Simulation summary

With DFT-PBEsol, we obtain for CaRuN3 in Cmcm, No. 63 a mean atomic volume of 13 Å3/atom.

Calculations on Rb3NiH6 in Fm-3m, No. 225 with DFT-HSE06 yield a mean atomic volume of 16 Å3/atom.

As measured, C8H12Cl4N4O2V2 (P-1) at ambient pressure has a volume of 13.76 Å³/atom (120 K, diffraction). With PET-OMat-S+D3(BJ) (machine-learned potential), we obtain for C8H12Cl4N4O2V2 in P-1, No. 2 (2 GPa) a mean atomic volume of 11 Å3/atom.

With PET-OMat-S (machine-learned potential), we obtain for La2RhPt3Sn4 in P-4m2 (at 6 GPa) a mean atomic volume of 22 Å3/atom.

With rev-vdW-DF2, we obtain for InGa7Se7S in P3m1, No. 156 (under biaxial strain of +1% in the (0001) plane) a mean atomic volume of 25 Å3/atom.

Calculations on C8H4As2 in P21/c (at 2 GPa) with rVV10 yield a mean atomic volume of 13 Å3/atom.

Calculations on Ca4CdSn2 in R-3m with DFT-r2SCAN yield a mean atomic volume of 31 Å3/atom.

Calculations on Ta2CdBr6 in C2/m, No. 12 with r²SCAN+D3(BJ) yield a mean atomic volume of 25 Å3/atom.

Experiment gives unstrained Na2O (Fm-3m) a volume of 14.25 Å³/atom (diffraction). With DFT-PBEsol, we obtain for Na2O in Fd-3m, No. 227 (under biaxial strain of +2% in the (111) plane) a mean atomic volume of 42 Å3/atom.

Calculations on ScAg2AsS4 in P2/m, No. 10 with DFT-r2SCAN yield a mean atomic volume of 19 Å3/atom.

As measured, CeCu2Si2 (I4/mmm) has a volume of 16.59 Å³/atom (198 K, diffraction). With DFT-HSE06, we obtain for CeCu2Si2 in I4/mmm, No. 139 a mean atomic volume of 16 Å3/atom.

Calculations on Zn5HgSe3Te3 in P3m1, No. 156 with Stillinger-Weber (force field) yield a mean atomic volume of 26 Å3/atom.